Computed values

DFT (r2SCAN) run on CAS2 (space group P-3c1) finished: lattice thermal conductivity along a at 300 K by the Boltzmann equation in r2SCAN = 10.99 W/(m K), lattice thermal conductivity along b at 300 K by the Boltzmann equation in r2SCAN = 10.99 W/(m K), lattice thermal conductivity along c at 300 K by the Boltzmann equation in r2SCAN = 6.37 W/(m K), free path beyond which half of the heat is carried at 300 K by the Boltzmann equation in r2SCAN = 27.2 nm, mean lattice thermal conductivity with one isotope of each element at 300 K by the Boltzmann equation in r2SCAN = 9.51 W/(m K), share of the heat-carrying phonons' scattering that is by four-phonon collisions at 300 K by the Boltzmann equation in r2SCAN = 6.1 % [experimental value: CaAl2Si2O8 (anorthite, P-1): thermal conductivity 1.69 W/(m K) (293 K), thermal conductivity 1.68 W/(m K) (295 K)]
DFT (r2SCAN) run on Br2Cl2MgNaRb (space group Pmc21) finished: lattice thermal conductivity along a at 300 K by the Boltzmann equation in r2SCAN = 1.02 W/(m K), lattice thermal conductivity along b at 300 K by the Boltzmann equation in r2SCAN = 0.48 W/(m K), lattice thermal conductivity along c at 300 K by the Boltzmann equation in r2SCAN = 0.51 W/(m K), free path beyond which half of the heat is carried at 300 K by the Boltzmann equation in r2SCAN = 6.5 nm, mean lattice thermal conductivity with one isotope of each element at 300 K by the Boltzmann equation in r2SCAN = 0.67 W/(m K), share of the heat-carrying phonons' scattering that is by four-phonon collisions at 300 K by the Boltzmann equation in r2SCAN = 13.3 %
DFT (r2SCAN) run on GaPSZn (space group R3m) finished: lattice thermal conductivity along a at 300 K by the Boltzmann equation in r2SCAN = 30.32 W/(m K), lattice thermal conductivity along b at 300 K by the Boltzmann equation in r2SCAN = 30.32 W/(m K), lattice thermal conductivity along c at 300 K by the Boltzmann equation in r2SCAN = 33.05 W/(m K), free path beyond which half of the heat is carried at 300 K by the Boltzmann equation in r2SCAN = 416.9 nm, mean lattice thermal conductivity with one isotope of each element at 300 K by the Boltzmann equation in r2SCAN = 32.65 W/(m K), share of the heat-carrying phonons' scattering that is by four-phonon collisions at 300 K by the Boltzmann equation in r2SCAN = 9.8 %
DFT (r2SCAN) run on O2PbZn (space group Ima2) finished: lattice thermal conductivity along a at 300 K by the Boltzmann equation in r2SCAN = 1.92 W/(m K), lattice thermal conductivity along b at 300 K by the Boltzmann equation in r2SCAN = 1.70 W/(m K), lattice thermal conductivity along c at 300 K by the Boltzmann equation in r2SCAN = 2.29 W/(m K), free path beyond which half of the heat is carried at 300 K by the Boltzmann equation in r2SCAN = 31.0 nm, mean lattice thermal conductivity with one isotope of each element at 300 K by the Boltzmann equation in r2SCAN = 1.98 W/(m K), share of the heat-carrying phonons' scattering that is by four-phonon collisions at 300 K by the Boltzmann equation in r2SCAN = 28.9 %
DFT (r2SCAN) run on Cu3In2GaSe6 (space group C2) finished: lattice thermal conductivity along a at 300 K by the Boltzmann equation in r2SCAN = 5.40 W/(m K), lattice thermal conductivity along b at 300 K by the Boltzmann equation in r2SCAN = 5.76 W/(m K), lattice thermal conductivity along c at 300 K by the Boltzmann equation in r2SCAN = 5.63 W/(m K), free path beyond which half of the heat is carried at 300 K by the Boltzmann equation in r2SCAN = 221.2 nm, mean lattice thermal conductivity with one isotope of each element at 300 K by the Boltzmann equation in r2SCAN = 5.62 W/(m K), share of the heat-carrying phonons' scattering that is by four-phonon collisions at 300 K by the Boltzmann equation in r2SCAN = 16.0 %
DFT (r2SCAN) run on orthorhombic perovskite zinc metagermanate finished: lattice thermal conductivity along a at 300 K by the Boltzmann equation in r2SCAN = 6.90 W/(m K), lattice thermal conductivity along b at 300 K by the Boltzmann equation in r2SCAN = 7.04 W/(m K), lattice thermal conductivity along c at 300 K by the Boltzmann equation in r2SCAN = 6.65 W/(m K), free path beyond which half of the heat is carried at 300 K by the Boltzmann equation in r2SCAN = 29.8 nm, mean lattice thermal conductivity with one isotope of each element at 300 K by the Boltzmann equation in r2SCAN = 6.99 W/(m K), share of the heat-carrying phonons' scattering that is by four-phonon collisions at 300 K by the Boltzmann equation in r2SCAN = 15.1 %
DFT (r2SCAN) run on Cd2HgSb4Zn (space group Pc) finished: lattice thermal conductivity along a at 300 K by the Boltzmann equation in r2SCAN = 0.33 W/(m K), lattice thermal conductivity along b at 300 K by the Boltzmann equation in r2SCAN = 0.41 W/(m K), lattice thermal conductivity along c at 300 K by the Boltzmann equation in r2SCAN = 0.39 W/(m K), free path beyond which half of the heat is carried at 300 K by the Boltzmann equation in r2SCAN = 21.8 nm, mean lattice thermal conductivity with one isotope of each element at 300 K by the Boltzmann equation in r2SCAN = 0.38 W/(m K), share of the heat-carrying phonons' scattering that is by four-phonon collisions at 300 K by the Boltzmann equation in r2SCAN = 28.9 %
r2SCAN+rVV10 run on HgCd7Te8 (space group F-43m) finished: lattice thermal conductivity along a at 300 K by the Boltzmann equation in r2SCAN = 1.79 W/(m K), lattice thermal conductivity along b at 300 K by the Boltzmann equation in r2SCAN = 1.79 W/(m K), lattice thermal conductivity along c at 300 K by the Boltzmann equation in r2SCAN = 1.79 W/(m K), free path beyond which half of the heat is carried at 300 K by the Boltzmann equation in r2SCAN = 38.1 nm, mean lattice thermal conductivity with one isotope of each element at 300 K by the Boltzmann equation in r2SCAN = 1.80 W/(m K), share of the heat-carrying phonons' scattering that is by four-phonon collisions at 300 K by the Boltzmann equation in r2SCAN = 33.0 %
DFT (r2SCAN) run on SrZn2F6 (space group P-31m) finished: lattice thermal conductivity along a at 300 K by the Boltzmann equation in r2SCAN = 3.63 W/(m K), lattice thermal conductivity along b at 300 K by the Boltzmann equation in r2SCAN = 3.63 W/(m K), lattice thermal conductivity along c at 300 K by the Boltzmann equation in r2SCAN = 2.78 W/(m K), free path beyond which half of the heat is carried at 300 K by the Boltzmann equation in r2SCAN = 15.4 nm, mean lattice thermal conductivity with one isotope of each element at 300 K by the Boltzmann equation in r2SCAN = 3.36 W/(m K), share of the heat-carrying phonons' scattering that is by four-phonon collisions at 300 K by the Boltzmann equation in r2SCAN = 12.0 %
r2SCAN+rVV10 run on ZrMo2O8 (space group C2/m) finished: lattice thermal conductivity along a at 300 K by the Boltzmann equation in r2SCAN = 2.08 W/(m K), lattice thermal conductivity along b at 300 K by the Boltzmann equation in r2SCAN = 2.76 W/(m K), lattice thermal conductivity along c at 300 K by the Boltzmann equation in r2SCAN = 1.52 W/(m K), free path beyond which half of the heat is carried at 300 K by the Boltzmann equation in r2SCAN = 7.8 nm, mean lattice thermal conductivity with one isotope of each element at 300 K by the Boltzmann equation in r2SCAN = 2.13 W/(m K), share of the heat-carrying phonons' scattering that is by four-phonon collisions at 300 K by the Boltzmann equation in r2SCAN = 24.0 %
DFT (r2SCAN) run on AlB6O18ScSr6 (space group R-3) finished: lattice thermal conductivity along a at 300 K by the Boltzmann equation in r2SCAN = 2.63 W/(m K), lattice thermal conductivity along b at 300 K by the Boltzmann equation in r2SCAN = 2.63 W/(m K), lattice thermal conductivity along c at 300 K by the Boltzmann equation in r2SCAN = 3.47 W/(m K), free path beyond which half of the heat is carried at 300 K by the Boltzmann equation in r2SCAN = 25.5 nm, mean lattice thermal conductivity with one isotope of each element at 300 K by the Boltzmann equation in r2SCAN = 2.93 W/(m K), share of the heat-carrying phonons' scattering that is by four-phonon collisions at 300 K by the Boltzmann equation in r2SCAN = 5.9 %
r2SCAN+rVV10 run on luzonite-type In3GaAs4 (space group P-43m) finished: lattice thermal conductivity along a at 300 K by the Boltzmann equation in r2SCAN = 18.07 W/(m K), lattice thermal conductivity along b at 300 K by the Boltzmann equation in r2SCAN = 18.07 W/(m K), lattice thermal conductivity along c at 300 K by the Boltzmann equation in r2SCAN = 18.07 W/(m K), free path beyond which half of the heat is carried at 300 K by the Boltzmann equation in r2SCAN = 286.1 nm, mean lattice thermal conductivity with one isotope of each element at 300 K by the Boltzmann equation in r2SCAN = 18.11 W/(m K), share of the heat-carrying phonons' scattering that is by four-phonon collisions at 300 K by the Boltzmann equation in r2SCAN = 15.4 % [experimental value: Ga0.25In0.75As (alloy, F-43m): thermal conductivity 0.08 W/(cm K) (polycrystal, 300 K)]
DFT (r2SCAN) run on AlCu2InSe4 (space group I-4) finished: lattice thermal conductivity along a at 300 K by the Boltzmann equation in r2SCAN = 5.07 W/(m K), lattice thermal conductivity along b at 300 K by the Boltzmann equation in r2SCAN = 5.07 W/(m K), lattice thermal conductivity along c at 300 K by the Boltzmann equation in r2SCAN = 5.28 W/(m K), free path beyond which half of the heat is carried at 300 K by the Boltzmann equation in r2SCAN = 170.4 nm, mean lattice thermal conductivity with one isotope of each element at 300 K by the Boltzmann equation in r2SCAN = 5.17 W/(m K), share of the heat-carrying phonons' scattering that is by four-phonon collisions at 300 K by the Boltzmann equation in r2SCAN = 15.3 %
DFT (r2SCAN) run on LiMoO2 (space group F-43m) finished: lattice thermal conductivity along a at 300 K by the Boltzmann equation in r2SCAN = 12.73 W/(m K), lattice thermal conductivity along b at 300 K by the Boltzmann equation in r2SCAN = 12.73 W/(m K), lattice thermal conductivity along c at 300 K by the Boltzmann equation in r2SCAN = 12.73 W/(m K), free path beyond which half of the heat is carried at 300 K by the Boltzmann equation in r2SCAN = 68.7 nm, mean lattice thermal conductivity with one isotope of each element at 300 K by the Boltzmann equation in r2SCAN = 13.06 W/(m K), share of the heat-carrying phonons' scattering that is by four-phonon collisions at 300 K by the Boltzmann equation in r2SCAN = 3.8 %
DFT (r2SCAN) run on Be2GeP4Sn (space group Pmn21) finished: lattice thermal conductivity along a at 300 K by the Boltzmann equation in r2SCAN = 45.02 W/(m K), lattice thermal conductivity along b at 300 K by the Boltzmann equation in r2SCAN = 26.91 W/(m K), lattice thermal conductivity along c at 300 K by the Boltzmann equation in r2SCAN = 30.59 W/(m K), free path beyond which half of the heat is carried at 300 K by the Boltzmann equation in r2SCAN = 294.1 nm, mean lattice thermal conductivity with one isotope of each element at 300 K by the Boltzmann equation in r2SCAN = 40.49 W/(m K), share of the heat-carrying phonons' scattering that is by four-phonon collisions at 300 K by the Boltzmann equation in r2SCAN = 4.4 %
DFT (r2SCAN) run on LiNd2HO3 (space group Immm) finished: lattice thermal conductivity along a at 300 K by the Boltzmann equation in r2SCAN = 5.83 W/(m K), lattice thermal conductivity along b at 300 K by the Boltzmann equation in r2SCAN = 5.39 W/(m K), lattice thermal conductivity along c at 300 K by the Boltzmann equation in r2SCAN = 5.13 W/(m K), free path beyond which half of the heat is carried at 300 K by the Boltzmann equation in r2SCAN = 43.2 nm, mean lattice thermal conductivity with one isotope of each element at 300 K by the Boltzmann equation in r2SCAN = 5.57 W/(m K), share of the heat-carrying phonons' scattering that is by four-phonon collisions at 300 K by the Boltzmann equation in r2SCAN = 20.0 %
DFT (r2SCAN) run on CuAlSeS (space group I212121) finished: lattice thermal conductivity along a at 300 K by the Boltzmann equation in r2SCAN = 5.19 W/(m K), lattice thermal conductivity along b at 300 K by the Boltzmann equation in r2SCAN = 5.00 W/(m K), lattice thermal conductivity along c at 300 K by the Boltzmann equation in r2SCAN = 5.11 W/(m K), free path beyond which half of the heat is carried at 300 K by the Boltzmann equation in r2SCAN = 144.5 nm, mean lattice thermal conductivity with one isotope of each element at 300 K by the Boltzmann equation in r2SCAN = 5.13 W/(m K), share of the heat-carrying phonons' scattering that is by four-phonon collisions at 300 K by the Boltzmann equation in r2SCAN = 13.8 %
r2SCAN+rVV10 run on InSe6Y3 (space group Cmc21) finished: lattice thermal conductivity along a at 300 K by the Boltzmann equation in r2SCAN = 2.24 W/(m K), lattice thermal conductivity along b at 300 K by the Boltzmann equation in r2SCAN = 1.68 W/(m K), lattice thermal conductivity along c at 300 K by the Boltzmann equation in r2SCAN = 2.50 W/(m K), free path beyond which half of the heat is carried at 300 K by the Boltzmann equation in r2SCAN = 45.6 nm, mean lattice thermal conductivity with one isotope of each element at 300 K by the Boltzmann equation in r2SCAN = 2.16 W/(m K), share of the heat-carrying phonons' scattering that is by four-phonon collisions at 300 K by the Boltzmann equation in r2SCAN = 4.8 %
r2SCAN+rVV10 run on GePbSn2Te4 (space group Cm) finished: lattice thermal conductivity along a at 300 K by the Boltzmann equation in r2SCAN = 0.71 W/(m K), lattice thermal conductivity along b at 300 K by the Boltzmann equation in r2SCAN = 1.03 W/(m K), lattice thermal conductivity along c at 300 K by the Boltzmann equation in r2SCAN = 0.85 W/(m K), free path beyond which half of the heat is carried at 300 K by the Boltzmann equation in r2SCAN = 8.5 nm, mean lattice thermal conductivity with one isotope of each element at 300 K by the Boltzmann equation in r2SCAN = 0.85 W/(m K), share of the heat-carrying phonons' scattering that is by four-phonon collisions at 300 K by the Boltzmann equation in r2SCAN = 16.0 %
DFT (r2SCAN) run on Cs2N4ReSm (space group P21/m) finished: lattice thermal conductivity along a at 300 K by the Boltzmann equation in r2SCAN = 0.93 W/(m K), lattice thermal conductivity along b at 300 K by the Boltzmann equation in r2SCAN = 1.65 W/(m K), lattice thermal conductivity along c at 300 K by the Boltzmann equation in r2SCAN = 1.65 W/(m K), free path beyond which half of the heat is carried at 300 K by the Boltzmann equation in r2SCAN = 11.6 nm, mean lattice thermal conductivity with one isotope of each element at 300 K by the Boltzmann equation in r2SCAN = 1.41 W/(m K), share of the heat-carrying phonons' scattering that is by four-phonon collisions at 300 K by the Boltzmann equation in r2SCAN = 13.2 %
r2SCAN+rVV10 run on RbSb3Sn3 (space group P3m1) (remark: without scattering by electrons; metallic, and in good metals electrons carry most of the heat; the lattice part leaves out scattering by electrons, so may be too high) finished: lattice thermal conductivity along a at 300 K by the Boltzmann equation in r2SCAN = 1.29 W/(m K), lattice thermal conductivity along b at 300 K by the Boltzmann equation in r2SCAN = 1.29 W/(m K), lattice thermal conductivity along c at 300 K by the Boltzmann equation in r2SCAN = 0.62 W/(m K), mean lattice thermal conductivity with one isotope of each element at 300 K by the Boltzmann equation in r2SCAN = 1.08 W/(m K), lattice thermal conductivity in its best direction at 300 K by the Boltzmann equation in r2SCAN = 1.29 W/(m K)
r2SCAN+rVV10 run on AlAs4GaHgSi (space group P-421m) finished: lattice thermal conductivity along a at 300 K by the Boltzmann equation in r2SCAN = 6.84 W/(m K), lattice thermal conductivity along b at 300 K by the Boltzmann equation in r2SCAN = 6.84 W/(m K), lattice thermal conductivity along c at 300 K by the Boltzmann equation in r2SCAN = 5.26 W/(m K), free path beyond which half of the heat is carried at 300 K by the Boltzmann equation in r2SCAN = 81.6 nm, mean lattice thermal conductivity with one isotope of each element at 300 K by the Boltzmann equation in r2SCAN = 6.36 W/(m K), share of the heat-carrying phonons' scattering that is by four-phonon collisions at 300 K by the Boltzmann equation in r2SCAN = 17.2 %
DFT (r2SCAN) run on O4SbSc (space group Pnc2) finished: lattice thermal conductivity along a at 300 K by the Boltzmann equation in r2SCAN = 16.99 W/(m K), lattice thermal conductivity along b at 300 K by the Boltzmann equation in r2SCAN = 19.00 W/(m K), lattice thermal conductivity along c at 300 K by the Boltzmann equation in r2SCAN = 18.01 W/(m K), free path beyond which half of the heat is carried at 300 K by the Boltzmann equation in r2SCAN = 71.0 nm, mean lattice thermal conductivity with one isotope of each element at 300 K by the Boltzmann equation in r2SCAN = 18.08 W/(m K), share of the heat-carrying phonons' scattering that is by four-phonon collisions at 300 K by the Boltzmann equation in r2SCAN = 2.1 %
r2SCAN+rVV10 run on Ag2CdSiTe3S (space group Cm) finished: lattice thermal conductivity along a at 300 K by the Boltzmann equation in r2SCAN = 0.63 W/(m K), lattice thermal conductivity along b at 300 K by the Boltzmann equation in r2SCAN = 0.58 W/(m K), lattice thermal conductivity along c at 300 K by the Boltzmann equation in r2SCAN = 0.58 W/(m K), free path beyond which half of the heat is carried at 300 K by the Boltzmann equation in r2SCAN = 24.0 nm, mean lattice thermal conductivity with one isotope of each element at 300 K by the Boltzmann equation in r2SCAN = 0.58 W/(m K), share of the heat-carrying phonons' scattering that is by four-phonon collisions at 300 K by the Boltzmann equation in r2SCAN = 26.8 %
DFT (r2SCAN) run on α-aluminum sulfide (space group P61) finished: lattice thermal conductivity along a at 300 K by the Boltzmann equation in r2SCAN = 8.17 W/(m K), lattice thermal conductivity along b at 300 K by the Boltzmann equation in r2SCAN = 8.17 W/(m K), lattice thermal conductivity along c at 300 K by the Boltzmann equation in r2SCAN = 6.87 W/(m K), free path beyond which half of the heat is carried at 300 K by the Boltzmann equation in r2SCAN = 104.7 nm, mean lattice thermal conductivity with one isotope of each element at 300 K by the Boltzmann equation in r2SCAN = 7.86 W/(m K), share of the heat-carrying phonons' scattering that is by four-phonon collisions at 300 K by the Boltzmann equation in r2SCAN = 9.1 %
DFT (r2SCAN) run on O6SnTi2 (space group P-31m) finished: lattice thermal conductivity along a at 300 K by the Boltzmann equation in r2SCAN = 7.98 W/(m K), lattice thermal conductivity along b at 300 K by the Boltzmann equation in r2SCAN = 7.98 W/(m K), lattice thermal conductivity along c at 300 K by the Boltzmann equation in r2SCAN = 7.73 W/(m K), free path beyond which half of the heat is carried at 300 K by the Boltzmann equation in r2SCAN = 85.8 nm, mean lattice thermal conductivity with one isotope of each element at 300 K by the Boltzmann equation in r2SCAN = 7.95 W/(m K), share of the heat-carrying phonons' scattering that is by four-phonon collisions at 300 K by the Boltzmann equation in r2SCAN = 13.7 %
r2SCAN+rVV10 run on CdTe (space group P6422) finished: lattice thermal conductivity along a at 300 K by the Boltzmann equation in r2SCAN = 1.17 W/(m K), lattice thermal conductivity along b at 300 K by the Boltzmann equation in r2SCAN = 1.17 W/(m K), lattice thermal conductivity along c at 300 K by the Boltzmann equation in r2SCAN = 1.38 W/(m K), free path beyond which half of the heat is carried at 300 K by the Boltzmann equation in r2SCAN = 13.4 nm, mean lattice thermal conductivity with one isotope of each element at 300 K by the Boltzmann equation in r2SCAN = 1.25 W/(m K), share of the heat-carrying phonons' scattering that is by four-phonon collisions at 300 K by the Boltzmann equation in r2SCAN = 20.9 % [experimental value: CdTe (F-43m): thermal conductivity 7.5 W/(m K) (300 K), thermal conductivity 0.06 W/(cm K) (300 K)]
DFT (r2SCAN) run on CdCu2S3SiTe (space group Cm) finished: lattice thermal conductivity along a at 300 K by the Boltzmann equation in r2SCAN = 3.76 W/(m K), lattice thermal conductivity along b at 300 K by the Boltzmann equation in r2SCAN = 3.32 W/(m K), lattice thermal conductivity along c at 300 K by the Boltzmann equation in r2SCAN = 3.40 W/(m K), free path beyond which half of the heat is carried at 300 K by the Boltzmann equation in r2SCAN = 148.1 nm, mean lattice thermal conductivity with one isotope of each element at 300 K by the Boltzmann equation in r2SCAN = 3.43 W/(m K), share of the heat-carrying phonons' scattering that is by four-phonon collisions at 300 K by the Boltzmann equation in r2SCAN = 14.9 %
DFT (r2SCAN) run on dysprosium tantalate (space group P2/c) finished: lattice thermal conductivity along a at 300 K by the Boltzmann equation in r2SCAN = 7.98 W/(m K), lattice thermal conductivity along b at 300 K by the Boltzmann equation in r2SCAN = 5.10 W/(m K), lattice thermal conductivity along c at 300 K by the Boltzmann equation in r2SCAN = 8.02 W/(m K), free path beyond which half of the heat is carried at 300 K by the Boltzmann equation in r2SCAN = 30.3 nm, mean lattice thermal conductivity with one isotope of each element at 300 K by the Boltzmann equation in r2SCAN = 7.11 W/(m K), share of the heat-carrying phonons' scattering that is by four-phonon collisions at 300 K by the Boltzmann equation in r2SCAN = 4.3 %
DFT (r2SCAN) run on orthorhombic calcium hafnate (space group Pnma) finished: lattice thermal conductivity along a at 300 K by the Boltzmann equation in r2SCAN = 4.48 W/(m K), lattice thermal conductivity along b at 300 K by the Boltzmann equation in r2SCAN = 5.07 W/(m K), lattice thermal conductivity along c at 300 K by the Boltzmann equation in r2SCAN = 5.26 W/(m K), free path beyond which half of the heat is carried at 300 K by the Boltzmann equation in r2SCAN = 30.6 nm, mean lattice thermal conductivity with one isotope of each element at 300 K by the Boltzmann equation in r2SCAN = 4.97 W/(m K), share of the heat-carrying phonons' scattering that is by four-phonon collisions at 300 K by the Boltzmann equation in r2SCAN = 9.6 %
DFT (r2SCAN) run on Bi3Ge3LaS9Se3 (space group Cc) finished: lattice thermal conductivity along a at 300 K by the Boltzmann equation in r2SCAN = 0.33 W/(m K), lattice thermal conductivity along b at 300 K by the Boltzmann equation in r2SCAN = 0.41 W/(m K), lattice thermal conductivity along c at 300 K by the Boltzmann equation in r2SCAN = 0.38 W/(m K), free path beyond which half of the heat is carried at 300 K by the Boltzmann equation in r2SCAN = 16.5 nm, mean lattice thermal conductivity with one isotope of each element at 300 K by the Boltzmann equation in r2SCAN = 0.37 W/(m K), share of the heat-carrying phonons' scattering that is by four-phonon collisions at 300 K by the Boltzmann equation in r2SCAN = 14.5 %
DFT (r2SCAN) run on AgNbO3 (space group Pbcm) finished: lattice thermal conductivity along a at 300 K by the Boltzmann equation in r2SCAN = 2.13 W/(m K), lattice thermal conductivity along b at 300 K by the Boltzmann equation in r2SCAN = 2.22 W/(m K), lattice thermal conductivity along c at 300 K by the Boltzmann equation in r2SCAN = 4.05 W/(m K), free path beyond which half of the heat is carried at 300 K by the Boltzmann equation in r2SCAN = 4.2 nm, mean lattice thermal conductivity with one isotope of each element at 300 K by the Boltzmann equation in r2SCAN = 2.82 W/(m K), share of the heat-carrying phonons' scattering that is by four-phonon collisions at 300 K by the Boltzmann equation in r2SCAN = 11.9 %